DFT results

Calculations on Co substituting for Pd in SrPdAs in P63/mmc (1 in 8) with PBEsol+SOC yield a net spin moment of the cell of 2.538 μB, a largest spin moment on one atom of 1.531 μB and a largest orbital moment on one atom, in size of 0.078 μB.
Calculations on a (100)-oriented surface of Pd$_7$InGe$_2$ in I4/mmm (4.0 Å film) with rev-vdW-DF2 (remark: doubtful: it includes the strain energy of another functional's geometry) yield a surface energy of 1.46 J/m2.
Calculations on Mg3Sc3Rh2 in P-62m with r2SCAN-L yield a density of states within about 0.4 eV of the Fermi level of 0.745 states/eV per atom.
With hybrid DFT (HSE06), we obtain for a neutral phosphorus antisite on the copper site (PCu) in K$_2$CuP in Cmcm (32-atom cell, from the pure elements) (remark: doubtful: it includes the strain energy of another functional's geometry) a formation energy of 0.81 eV.
Calculations on a (10-10)-oriented surface of Zr$_3$Co$_2$Cu$_3$ in P-62m (11.3 Å film) with DFT (r2SCAN) yield a work function of 3.69 eV.
Calculations on a (101)-oriented surface of CaMg$_5$Y$_4$ in P4/mmm (11.1 Å film) with r2SCAN+D3(BJ) yield a surface energy of 1.15 J/m2.
With BEEF-vdW, we obtain for the (110) surface of HfZr4Zn in P4/mmm (4.4 Å film) (remark: doubtful: it includes the strain energy of another functional's geometry) a surface energy of 1.53 J/m2.
With PET-MAD-S 1.6 (machine-learned potential), we obtain for AuCu$_2$Zn in F222 a volume of 13.5 Å³/atom.
Calculations on Ti$_2$Co$_2$Cu in P4/mbm with DFT (r2SCAN) yield a formation energy of -0.15 eV/atom.
Calculations on a (110)-oriented surface of MgLa$_3$Al$_2$ in P4/mmm (7.9 Å film) with DFT (PBEsol) yield a surface energy of 0.95 J/m2.
Calculations on a neutral silicon-site vacancy (VSi) (next to 4 Si) in a sheet of Si$_2$Te (24-atom cell) with r2SCAN+SOC (remark: doubtful) yield a work function of 4.60 eV.
Calculations on a (001)-oriented surface of MoRh$_2$ in Pnma (8.2 Å film) with DFT (r2SCAN) yield a work function of 4.21 eV.
Calculations on Mg substituting for Cu in Cu2HgGeS2Te2 in Fmm2 (1 in 8) with DFT (r2SCAN) yield a lattice constant a of 8.501 Å, a lattice constant b of 8.352 Å, a lattice constant c of 11.14 Å, a mean distance from the doped site to its 4 nearest neighbours of 2.626 Å and a change in volume per atom of 2.332 %.
With DFT (r2SCAN), we obtain for a (010)-oriented surface of gallium orthoniobate in Pnc2 (9.3 Å film) an ionization potential of 9.05 eV.
With DFT (r2SCAN), we obtain for arsenic-site magnesium (MgAs) in Cu$_3$AsSe$_4$ in I-42m (1 in 4) a density of states within about 0.4 eV of the Fermi level of 0.474 states/eV per atom.
Calculations on Rh$_3$Pt$_{13}$ in Amm2 with vdW-DF yield a density of states within about 0.4 eV of the Fermi level of 1.606 states/eV per atom.
Calculations on a neutral sodium-site vacancy (VNa) in FrNa$_2$SbS$_4$ in I-42m (32-atom cell, from the pure elements) with hybrid DFT (HSE06) (remark: doubtful: it includes the strain energy of another functional's geometry) yield a formation energy of 4.10 eV.
Calculations on Au substituting for Ag (site 1 of 2) in Ag3PSe4 in I-42m (1 in 12) with DFT (PBEsol) yield a substitution energy of 0.45 eV.
With BEEF-vdW, we obtain for a (001)-oriented surface of cadmium(II) sulfide in P4$_2$/mnm (10.4 Å film) an ionization potential of 6.14 eV. Experimentally, CdS (P63mc) has an ionisation energy of 7.21 eV.
With EV93, we obtain for a two-dimensional crystal of molybdenum(IV) telluride in P-6m2 (2 layers) a calculated smallest direct gap of 1.086 eV. Experimentally, MoTe2 (P63/mmc) has a smallest direct gap of 1.06 eV (roughly, as the A exciton's energy, at an unstated temperature, by spectroscopic ellipsometry, on exfoliated multilayer flakes).
Calculations on Sc$_3$Cu$_4$Si$_2$ in P-62m with MACE-MPA-0 (machine-learned potential) yield an elastic constant C44 of 72.65 GPa, a Poisson's ratio (Hill average) of 0.265, a longitudinal speed of sound in a polycrystal of 5.890 km/s, a transverse speed of sound in a polycrystal of 3.332 km/s and an elastic Debye temperature of 441.4 K.
Calculations on Ca$_3$Ga$_4$Al$_2$ in C2/m with DFT-LDA yield a density of states within about 0.4 eV of the Fermi level of 0.409 states/eV per atom.
With HSE12s, we obtain for zinc-site lithium (LiZn) in Ni$_2$ZnAl$_2$ in P4/mbm (25% Li) a density of states within about 0.4 eV of the Fermi level of 0.199 states/eV per atom.
With hybrid DFT (HSE06), we obtain for In substituting for Cd in CdZn4Te5 in Cm (1 in 5) (remark: doubtful: the k-mesh, or the interpolation on it, may be too coarse) a calculated widest gap near the Fermi level of 1.614 eV.